Computed values

HSEsol gives AgPb2Nb3O10 [Cm] a calculated band gap of 1.72 eV.

r²SCAN+U gives Cs₂NiAlMo₄O₁₆ [P-1, #2] a volume per atom of 17.5 A^3/atom.

r2SCAN gives Au₂As₃ [C2/m, #12] a volume per atom of 22.5 A^3/atom.

r²SCAN+U gives Lu₂Co(SeO₄)₂(TeO₃)₂ [P-1, #2] (remark: the crystal is unstable) an energy required to liberate one O₂ molecule of -2.73 eV per molecule.

r2SCAN gives TbFeB₄(041) [Pbam, #55] a surface energy σ of 2.23 J m⁻².

r2SCAN predicts that ZrNb3C4 [R-3m] has a net magnetic moment μ of 0.00 Bohr magnetons per atom.

HSE06 gives GaSb₅ [P3m1, #156] a calculated band gap of 0.00 eV.

r2SCAN gives NiCuZnGa [F-43m] an E_form of -0.21 eV per atom.

r2SCAN predicts that Ti6RhGa [P4/mmm] has an E_form of -0.35 eV per atom.

r2SCAN gives Na₂Ca₁₁Mg₂₁Pt₂O₃₆(110) [Cm, #8] (remark: may be polar) a surface energy σ of 1.85 J m⁻².

HSE06 predicts that BeZnSi₂As₄ [C2, #5] has a calculated min. direct gap of 1.72 eV, a calculated Eg^SOC of 1.62 eV, a density of 4.42 g/cc and a formation energy ΔEcp relative to the most competing phases of 8 meV atom⁻¹.

r²SCAN+rVV10 gives Tl2Sr(SeO4)2 [R-3m] a volume per atom of 15.9 A^3/atom.

r²SCAN+U predicts that NiAlCrO₄ [Imma, #74] has a shear modulus of elasticity of 103 GPa and an E-modulus of 267 GPa.

r2SCAN predicts that ordered NbGaGe₀.₅Si₀.₅ [Cmcm, #63] has a volume per atom of 16.3 A^3/atom.

r²SCAN+U predicts that FeB₇As₈O₃₂ [I-4, #82] has a bulk modulus of 52 GPa.

As measured, BaMoO4 (I41/a) has a volume of 16.67 Å³/atom (298 K, diffraction). r2SCAN gives scheelite-type barium molybdate [I4₁/a, #88] a volume per atom of 16.8 A^3/atom.

r2SCAN gives LiNi₅Sn₃(10-10) [P6₃22, #182] a surface energy σ of 0.94 J m⁻².

HSE06 predicts that Ag₃In₂(PO₄)₃ [Ia-3d, #230] has a calculated band gap of 3.60 eV.

HSE06 predicts that Mg6Ti9N16 [R-3m] has a calculated band gap of 1.42 eV.

r2SCAN gives the (100) surface of ZnIn2Te4 [I-4] a surface energy σ of 0.38 J m⁻².

r²SCAN+rVV10 gives CsKAgNbS₄ [Fdd2, #43] (remark: or more) a mh* along the heaviest direction of 50 mₑ.

PBEsol predicts that the (0001) surface of Zr4SnC3 [P63/mmc] has a surface energy σ of 2.00 J m⁻².

r²SCAN+rVV10 predicts that Zn₃AsTe₂ [P1, #1] has a volume per atom of 25.1 A^3/atom.

r2SCAN predicts that PtCuAu₆(211) [Fm-3m, #225] has a surface energy σ of 1.16 J m⁻².

r²SCAN+U+rVV10 predicts that WTeO₆ [R-3, #148] has a shear modulus of elasticity of 112 GPa and an E-modulus of 236 GPa.

r2SCAN predicts that CaZr2ON2 [P4/nmm] has an E_form of -2.31 eV per atom.

r2SCAN gives Cu13BeO [P-3m1] an E_form of -0.33 eV per atom.

r2SCAN predicts that Nb2CuZn2Al [Cmcm] has an average energy of a set of vacancies of 2.37 eV.

r2SCAN gives Pd₂Cu₁₀AgAu₁₁ [P-4m2, #115] a calculated band gap of 0.00 eV.

r2SCAN gives Ni₂SiP [Pbca, #61] an E_form of -0.46 eV per atom.

r²SCAN+rVV10 predicts that Cs₃Ga₃C₁₆ [P6/mmm, #191] has a volume per atom of 17.4 A^3/atom.

r2SCAN predicts that LiSc₇Al(NH)(NH₂)₃F₂₀ [P1, #1] has a density of 2.85 g/cc, a formation energy ΔEcp relative to the most competing phases of 50 meV atom⁻¹ and an atomization energy per atom of 5.21 eV per atom.